First-principles data

r²SCAN+SOC run on Au3Pt (11-20) surface in R-3m, rhombohedral, 5.7 Å film finished: density of states N(E) averaged over approximately EF ± 0.2 eV = 0.532 states/eV per atom
rVV10 run on NbW2TiSe8 in P-6m2, hexagonal finished: density of states N(E) averaged over approximately EF ± 0.4 eV = 0.391 states/eV per atom, Hill-averaged shear modulus GH = 25.19 GPa, aggregate Young's modulus Y (VRH) = 64.23 GPa, elastic constant C11 = 145.8 GPa, elastic constant C12 = 43.88 GPa, elastic constant C13 = 12.48 GPa
DFT-r2SCAN run on α-ferrous molybdate finished: lattice parameter along the a axis = 9.661 Å, cell length b = 8.843 Å, unit-cell parameter c = 7.621 Å [measured: FeMoO4 (C2/m): a = 10.29, b = 9.37, c = 7.1 Å (nanostructure, powder X-ray diffraction, on the paper's own axes)]
DFT-r2SCAN run on SnHgAg2S2Se2 in P1, triclinic (remark: doubtful: the gap is so narrow that the bands may be crossed or inverted) finished: calculated energy gap = 0.11 eV
mBEEF run on LaZr7Si4 in C2, middle pair finished: density of states N(E) averaged over approximately EF ± 0.4 eV = 0.660 states/eV per atom
DFT-r2SCAN run on Cu2YLaSi2 (11-20) surface in P-3m1, trigonal, 8.3 Å film (remark: doubtful: the cells may differ in a second way, such as a distortion that only some of them made, so their differences needn't come from the stated change) finished: electron work function = 3.49 eV
DFT-PBEsol run on CuCo8 in I4/mmm, tetragonal, neutral Cu(Co) (next to 10 Co and 2 Cu), 27-atom cell finished: density of states N(E) averaged over approximately EF ± 0.4 eV = 1.058 states/eV per atom, spin polarisation near the Fermi level = -58.25 %, total spin moment per cell = 35.99 μ_B, maximum site-projected spin moment = 1.654 μ_B
DFT-HSE06 run on ZnHgS2 (110) surface in Pmn2_1, orthorhombic, 10.6 Å film finished: surface energy = 0.54 J m⁻²
DFT-HSE06 run on Co3Zr2Si5 in C2/c, monoclinic, Ge(Si) (site 1 of 3), 1 in 20 finished: density of states N(E) averaged over approximately EF ± 0.4 eV = 0.210 states/eV per atom, spin polarisation near the Fermi level = 1.77 %, total spin moment per cell = 1.869 μ_B, maximum site-projected spin moment = 0.724 μ_B
optB88-vdW run on Pt9Pd3Nb4 in Cm, monoclinic (remark: doubtful: it includes the strain energy of another functional's geometry) finished: E_form = -0.63 eV per atom
DFT-r2SCAN run on BiIn2Te (001) surface in Cmcm, orthorhombic, 9.2 Å film finished: ⟨dNN⟩ = 2.948 Å, distance between the top and bottom atomic planes of the slab = 6.660 Å, closest atom–atom distance = 2.875 Å
DFT-HSE06 run on ZnHf4N2 in P2_1/m, monoclinic, neutral H(i), 28-atom cell finished: density of states N(E) averaged over approximately EF ± 0.4 eV = 0.238 states/eV per atom
rSCAN run on Si3Ge2Sn in Cm, (010) surface, 8.0 Å film, hydrogen-capped (remark: doubtful: it includes the strain energy of another functional's geometry) finished: γ (relative to bulk and molecular H2) = 0.193 J m⁻²
DFT-r2SCAN run on BiCa4Te2Br in I4/mmm, tetragonal (remark: doubtful) finished: electron band mass = 0.38 m_0
DFT-HSE06 run on Al2YInN4 in P3m1, trigonal, under +3% of biaxial strain in the (0001) plane (on the ordered crystal's own axes) finished: calculated widest DOS gap near the Fermi level EF = 2.401 eV, calculated ε(lowest unoccupied) − ε(highest occupied) = 2.401 eV
DFT-HSE06 run on ZnNiY2 (110) surface in P4/mmm, tetragonal, 7.2 Å film finished: electron work function = 3.32 eV